Calculated properties

Q: What does MACE-MPA-0 (machine-learned potential) give for IrZnIn2 (P63/mmc)?
A: The bulk elastic modulus is 108 GPa.

Task: estimate the DFT (PBEsol) result for TaNi2Al5 (I4/mmm).
Answer: bulk elastic modulus 150 GPa

Task: estimate the PET-OMat-S (machine-learned potential) result for YAgSe2 (P2/m).
Answer: bulk elastic modulus 48 GPa

Task: estimate the DFT (PBEsol) result for SrMnRhGe2 (I-4m2).
Answer: bulk elastic modulus 89 GPa

Q: What does DFT (PBEsol) give for V4CuAgGa2 (Pm)?
A: The bulk elastic modulus is 156 GPa.

Q: What does Stillinger-Weber (force field) give for Cd2HgSSeTe (C2)?
A: The bulk elastic modulus is 50 GPa.

Q: What does PET-OMat-S (machine-learned potential) give for PtAu5Cu6 (Immm)?
A: The bulk elastic modulus is 149 GPa.

Q: What does r2SCAN meta-GGA give for BaAg2Zn2 (Fmmm)?
A: The bulk elastic modulus is 51 GPa.

Q: What does DFT (PBEsol) give for InAlPSb (P3m1)?
A: The bulk elastic modulus is 57 GPa.

Q: What does PET-OMat-S (machine-learned potential) give for Ba4CuAu2 (C2/m)?
A: The bulk elastic modulus is 19 GPa.

Task: estimate the SevenNet-l3i5 (machine-learned potential) result for MgYNiCu (F-43m).
Answer: bulk elastic modulus 77 GPa

Q: What does PET-OMat-S (machine-learned potential) give for Ba2Mn2Rh2As3P (C2)?
A: The bulk elastic modulus is 47 GPa.

Task: estimate the DFT (PBEsol) result for MnPt4Zn3 (Pmmm).
Answer: bulk elastic modulus 201 GPa

Q: What does MACE-MPA-0 (machine-learned potential) give for Y6MnAs2 (P-62m)?
A: The bulk elastic modulus is 58 GPa.

Task: estimate the PET-OMat-S (machine-learned potential) result for AuZn4Ga (P4/mmm).
Answer: bulk elastic modulus 78 GPa

Task: estimate the r2SCAN meta-GGA result for SrCoRh4P2 (Immm).
Answer: bulk elastic modulus 170 GPa

Q: What does PET-OMat-S (machine-learned potential) give for Rb2CdPb (Cmcm)?
A: The bulk elastic modulus is 10 GPa.

Q: What does MACE-MPA-0 (machine-learned potential) give for Hf5Mn4Ga (P4/mmm)?
A: The bulk elastic modulus is 128 GPa.

Q: What does PET-MAD-S 1.6 (machine-learned potential) give for Rb2CdF2Cl2 (I4/mmm)?
A: The bulk elastic modulus is 29 GPa.

Q: What does DFT (PBEsol) give for Ca2Cu3Ga (P63/mmc)?
A: The bulk elastic modulus is 72 GPa.

Q: What does EAM (force field) give for PtNi2Cu3 (P3m1)?
A: The bulk elastic modulus is 147 GPa.

Q: What does DFT (PBEsol) give for Nb2RhCo2 (P4/mbm)?
A: The bulk elastic modulus is 245 GPa.

Q: What does DFT (PBEsol) give for AuCuSn3 (P-1)?
A: The bulk elastic modulus is 79 GPa.

Q: What does PET-OMAD-S (machine-learned potential) give for VTi3C3N (R3m)?
A: The bulk elastic modulus is 260 GPa.

Task: estimate the PET-OMat-S (machine-learned potential) result for BaRh2Zn (R-3m).
Answer: bulk elastic modulus 64 GPa

Q: What does EAM (force field) give for Ag5Cu2 (I4/mmm)?
A: The bulk elastic modulus is 111 GPa.

Task: estimate the PET-OMAD-S (machine-learned potential) result for Sc2HfGe2 (P4/mbm).
Answer: bulk elastic modulus 94 GPa

Q: What does PET-OMat-S (machine-learned potential) give for V12GeAs3 (Fm-3)?
A: The bulk elastic modulus is 167 GPa.

Task: estimate the PET-MAD-S 1.6 (machine-learned potential) result for Ti2CSn (C2/m).
Answer: bulk elastic modulus 115 GPa
Experimentally, Ti2CSn (211 MAX phase, hexagonal, P63/mmc) has a bulk modulus of 152 GPa (powder, 300 K, high-pressure synchrotron XRD in DAC).

Task: estimate the MEAM (force field) result for VNi (P4/nmm).
Answer: bulk elastic modulus 187 GPa

Task: estimate the PET-OMat-S (machine-learned potential) result for YTi2Al4 (I4/mmm).
Answer: bulk elastic modulus 83 GPa

Task: estimate the PET-OMat-S (machine-learned potential) result for Ca2Pd (P-62m).
Answer: bulk elastic modulus 37 GPa